First-principles data

formula & space group & case & expt. & functional & remark & result \\
\hline
Mo$_{2}$N (molybdenum nitride) & P$\bar{3}$1m & - & Mo2N (I41/amd): volume = 11.76 Å³/atom (diffraction) & PBEsol & - & average volume per atom 11.9 Å3/atom \\
Ti$_{3}$MoS$_{8}$ (titanium molybdenum sulfide) & P$\bar{6}$m2 & - & - & GFN1-xTB (tight binding) & doubtful: it relaxed to a cell whose proportions differ from the given one's by over 8% & average volume per atom 17.3 Å3/atom \\
Ni-Cd compound NiCd$_{3}$ & Pm$\bar{3}$m & lattice parameters set to PdCd$_{3}$ values & - & r²SCAN & - & calculated band gap 0.00 eV \\
Sc$_{2}$LaAlO$_{6}$ (scandium lanthanum aluminum oxide) & R3 & lattice parameters set to Sc$_{2}$InAlO$_{6}$ values & - & PBE0 & - & calculated band gap 6.77 eV \\